Simulation summary

| compound | space group | case | lab value | functional | remark | atomic volume [Å3/atom] |
|---|---|---|---|---|---|---|
| PtMn | Pm3̄m | - | PtMn (P4/mmm): volume 14.66 Å³/atom (diffraction) | BEEF-vdW | not the ground state | 15.6 |
| BeZn₃O₄ | I4̄2m | at 7.5 GPa | - | r²SCAN+D3(BJ)-ATM | - | 9.8 |
| CdSe | R3̄m | - | CdSe (P63mc): volume 28.05 Å³/atom (diffraction) | rVV10 | - | 29.9 |
| A15 Nb₃Au | - | +1.5% biaxial strain in the (111) plane | unstrained Nb3Au (Pm-3n): volume 17.73 Å³/atom (diffraction) | OFR2 | - | 17.6 |
| SnGe | P3m1 | +0.75% biaxial strain in the (11-20) plane | - | revTPSS | - | 29.2 |
| W₂IrCo | I4/mmm | - | - | MS-B86bl | - | 13.8 |
| CoIn₄ | Pm3̄m | - | - | r2SCAN | - | 24.3 |
| WPt5 | P-62m | - | - | EAM (force field) | - | 15.7 |
| Tl₄AsBi₃ | P4̄3m | - | - | OFR2 | - | 37.5 |
| Sc₂CuAuC | P4/mmm | at 4 GPa | - | r2SCAN | - | 15.2 |
| LiKSO4 | I-4 | - | LiKSO4 (P63): volume 14.12 Å³/atom (diffraction) | PBEsol+D3 | - | 15.6 |
| Sc₂AlGaN₄ | C2/m | - | - | HSE06 | - | 10.0 |
| Sc₂Ni₂Si | Immm | -0.75% biaxial strain in the (001) plane | - | HSE06 | - | 15.1 |
| Sr₂ZnAl | R3m | - | - | r2SCAN | - | 36.0 |
| IrB | P6̄m2 | - | - | SCAN | - | 10.5 |
| Cs4H4TeSSe2 | Cm | - | - | HSE06 | - | 36.1 |